Computed values

* LuAlCO (P63mc, No. 186): vdW-DF2 volume 13.5 Å3/atom
* TbSCl (P4/nmm, No. 129): DFT (PBEsol) volume 20.4 Å3/atom
* BeZn4SeTe4 (Imm2), -1.5% biaxial strain in the (001) plane: PET-OMAD-S+D3(BJ) (machine-learned potential) volume 24.3 Å3/atom
* Pt-Al-Sn compound PtAlSn (F-43m, No. 216): HSE06 hybrid DFT volume 19.5 Å3/atom
* LaTaO4 (Cmc21): r2SCAN meta-GGA volume 13.7 Å3/atom [experiment: volume 13.63 Å³/atom (diffraction)]
* Cu2HfP2 (copper hafnium phosphide) (P-3m1, No. 164): HSE12s volume 15.5 Å3/atom
* InGaB2P4 (Amm2, No. 38): r2SCAN meta-GGA volume 16.8 Å3/atom
* AgSnGaF6 (silver tin gallium fluoride) (P3, No. 143), -1.5% (0001) biaxial strain: SevenNet-l3i5 (machine-learned potential) volume 14.9 Å3/atom
* RuAgZn2 (P4/mmm): r2SCAN+SOC volume 14.2 Å3/atom
* Ca2ZnCdSi2 (calcium zinc cadmium silicide) (C2/m, No. 12): SG4 volume 21.4 Å3/atom
* Mo-Pt compound Mo5Pt (Cmmm, No. 65): DFT (PBEsol) volume 15.3 Å3/atom
* TaNbCr4C4N2 (Imm2): HSE06 hybrid DFT volume 9.0 Å3/atom
* PbCdSnS3 (lead cadmium tin sulfide) (P3m1, No. 156), -0.75% (0001) biaxial strain: DFT-LDA volume 22.1 Å3/atom
* Sr2GaNbO6 (strontium gallium niobium oxide) (I4/m, No. 87): MACE-MPA-0+D3(BJ) (machine-learned potential) volume 12.5 Å3/atom
* Y-Ni-Ga compound Y2NiGa (P4/mmm, No. 123): r2SCAN meta-GGA volume 21.0 Å3/atom
* Sn5GeSi3C (Cm, No. 8), -4.5% (001) biaxial strain: PET-OMat-S (machine-learned potential) volume 24.2 Å3/atom
* A15 V3Ge, -1.5% uniaxial deformation along [001]: rev-vdW-DF2 volume 13.4 Å3/atom [experiment: unstrained V3Ge (Pm-3n): volume 13.55 Å³/atom (diffraction)]
* Zr-Ta-Rh compound Zr2TaRh (P4/mmm, No. 123): MS1 volume 18.7 Å3/atom
* SrRuGe3 (strontium ruthenium germanide) (I4mm, No. 107): OFR2 volume 20.0 Å3/atom
* Hf-Zr-Ga-Al compound Hf2ZrGa3Al6 (Fmmm, No. 69), -0.8% (001) biaxial strain: DFT (PBEsol) volume 16.7 Å3/atom
* Cr4PtGaS8 (F-43m): PET-OMat-S (machine-learned potential) volume 17.9 Å3/atom
* CdZn2Te3 (cadmium zinc telluride) (Cc, No. 9): PBEsol+D3 volume 29.7 Å3/atom
* In2GeS (R-3m, No. 166): r2SCAN meta-GGA volume 22.5 Å3/atom
* Ta-Mn compound Ta3Mn (P4/mmm, No. 123): PET-OMat-S (machine-learned potential) volume 16.4 Å3/atom
* Na2TaBiO6 (sodium tantalum bismuth oxide) (R3, No. 146), +0.8% (0001) biaxial strain: r2SCAN meta-GGA volume 12.5 Å3/atom
* LiICl2 (P63/mmc, No. 194): PET-OMat-S (machine-learned potential) volume 28.0 Å3/atom
* BaCaTe2 (barium calcium telluride) (P4/mmm, No. 123): DFT-LDA volume 36.2 Å3/atom
* MgAgAl4 (C2/m): DFT (PBEsol) volume 17.1 Å3/atom
* Ta2W5 (I4/mmm): r2SCAN meta-GGA volume 16.4 Å3/atom
* Al4P3Sb (Amm2, No. 38), -2.4% uniaxial deformation along [100]: PET-OMAD-S (machine-learned potential) volume 22.1 Å3/atom
* strontium yttrium niobate (Sr2YNbO6) (C2/m, No. 12): r2SCAN meta-GGA volume 14.2 Å3/atom [experiment: Sr2YNbO6 (P21/c): volume 14.05 Å³/atom (293 K, diffraction)]
* Na5BiF8 (sodium bismuth fluoride) (C2/m, No. 12): SevenNet-0 (machine-learned potential) volume 16.4 Å3/atom